Formula  Symmetry  Case  Theory  Result  experimental value
Cu1 Mg1 Mn1 Pt1 Se4  P-4m2  -  r2SCAN+rVV10  max. atomic moment 4.16 Bohr magnetons; μ$_{0M}$ 0.00 T; magnitude of the spin polarization at the Fermi level 0.00 %; lowest energy among non-FM spin configurations, referenced to FM -8 meV per magnetic atom  -
cubic FeGe  -  -  PBEsol  net magnetic moment μ 0.5 μ_B/atom  saturation moment per atom 0.5 μB (cubic B20)
LiLa2TaO6  P21/c  -  an optimally tuned hybrid (PBE-based, with a spin-orbit correction)  calculated lowest direct band gap minus fundamental band gap from the optimally tuned hybrid 0.00 eV  -
Ca4 Si2 Sr1  Pnma  -  r2SCAN  enthalpy of formation -0.3 eV per atom  -
N6 Nb1 Si2 Ta1  C2/c  -  r2SCAN  enthalpy of formation -1.1 eV per atom  -
Cr1 Mn3 Na1 Se5  Ama2  -  r2SCAN  elastic shear modulus 32 GPa; elastic modulus (E) 82 GPa  -
Ba2CaIrO6  Fm-3m  -  HSE06  volumetric mass density 6.88 g cm⁻³; decomposition energy ΔE$_d$ (compound minus competing phases) -85 meV atom⁻¹  -
Fe2 Ir1 Ni2  C2  -  r2SCAN  volume 12 Å³/atom  -
MgPdBi2  I4/mmm  -  r2SCAN+rVV10  volumetric mass density 9.55 g cm⁻³; decomposition energy ΔE$_d$ (compound minus competing phases) 123 meV atom⁻¹; E$_{coh}$ 3.08 eV per atom; total DOS at the Fermi energy 0.40 per eV per atom  -
Be3 Mn1 Ni6 Si2  P4/mmm  -  r2SCAN  enthalpy of formation -0.4 eV per atom  -
Bi2 Te5 W1  P1  -  r2SCAN+rVV10  enthalpy of formation -0.2 eV per atom  -
Mo1 Se3  P-1  without spin polarization  r2SCAN+rVV10  volume 21 Å³/atom  -